DFT results

Ba₂SiSe₅ [Cm, monoclinic] by DFT-PBEsol → theoretical largest energy gap near the Fermi level 0.890 eV, theoretical ε(lowest unoccupied) − ε(highest occupied) 0.890 eV
Sr₄Ti₃O₁₀ [I4/mmm, tetragonal], Y replacing Sr (Y_Sr) (9-fold site), dopant: Y, 25% by DFT-HSE06 (remark: doubtful: the moment doesn't fit the electron count, so bands are partly filled on this k-mesh) → theoretical largest energy gap near the Fermi level 2.843 eV, theoretical ε(lowest unoccupied) − ε(highest occupied) 0.000 eV, net magnetic moment of the simulation cell (spin only) 0.778 μ_B, highest spin moment of any atom 0.383 μ_B; vs measured: Sr4Ti3O10 (I4/mmm): band gap = 3.39 eV (film, 49.3 nm, in the basal plane, ellipsometry and reflectivity)
In₄P₃Sb [Amm2, orthorhombic], Te replacing Sb (Te_Sb), 1 out of 4 by DFT-HSE06 → theoretical largest energy gap near the Fermi level 0.540 eV, theoretical ε(lowest unoccupied) − ε(highest occupied) 0.000 eV
Y₃Sc₃In₂N₈ [Pm, monoclinic] by DFT-HSE06 → theoretical largest energy gap near the Fermi level 1.579 eV, theoretical ε(lowest unoccupied) − ε(highest occupied) 1.579 eV
ZnSnSi2O7 [C2/c], neutral Sn interstitial, 44-atom cell by evGW@r2SCAN → theoretical largest energy gap near the Fermi level 3.991 eV, theoretical ε(lowest unoccupied) − ε(highest occupied) 3.991 eV
AsP, sheet by DFT-r2SCAN → theoretical largest energy gap near the Fermi level 2.054 eV, theoretical ε(lowest unoccupied) − ε(highest occupied) 2.054 eV
MgCd₄Zn₃S₈ [P3m1, trigonal], Sb replacing S (Sb_S) (site 5 of 8), 1 out of 24 by ωB97X (remark: doubtful: a hybrid seldom loses a moment, so this one has probably kept a false state from its start) → theoretical largest energy gap near the Fermi level 1.327 eV, theoretical ε(lowest unoccupied) − ε(highest occupied) 0.000 eV, net magnetic moment of the simulation cell (spin only) 0.000 μ_B, highest spin moment of any atom 0.000 μ_B
MgCd₂ZnSe₄ [Pm, monoclinic], neutral Zn-on-Mg antisite defect (Zn_Mg), 32-atom supercell by DFT-HSE06 → theoretical largest energy gap near the Fermi level 1.971 eV, theoretical ε(lowest unoccupied) − ε(highest occupied) 1.971 eV
fergusonite lutetium orthotantalate [C2/c, monoclinic] by r2SCAN-L → theoretical largest energy gap near the Fermi level 4.289 eV, theoretical ε(lowest unoccupied) − ε(highest occupied) 4.289 eV
gadolinium disilicate [C2/m, monoclinic] by DFT-HSE06 → theoretical largest energy gap near the Fermi level 6.355 eV, theoretical ε(lowest unoccupied) − ε(highest occupied) 6.355 eV, highest spin moment of any atom 6.928 μ_B
andalusite (Al₂SiO₅), Bi substituting for Al (6-fold site), 1 of 8 replaced by DFT-HSE06 → theoretical largest energy gap near the Fermi level 4.970 eV, theoretical ε(lowest unoccupied) − ε(highest occupied) 4.970 eV; vs measured: undoped Al2SiO5 (andalusite, Pnnm): band gap = 9.2 eV (300 K, normal-incidence specular reflectance)
magnesium titanium trioxide [P1̄, triclinic], neutral Ti vacancy defect (Vac_Ti), 30-atom supercell by DFT-HSE06 → theoretical largest energy gap near the Fermi level 2.537 eV, theoretical ε(lowest unoccupied) − ε(highest occupied) 0.881 eV, net magnetic moment of the simulation cell (spin only) 4 μ_B, highest spin moment of any atom 1.286 μ_B; vs measured: undoped MgTiO3 (geikielite, R-3): band gap = 3.7 eV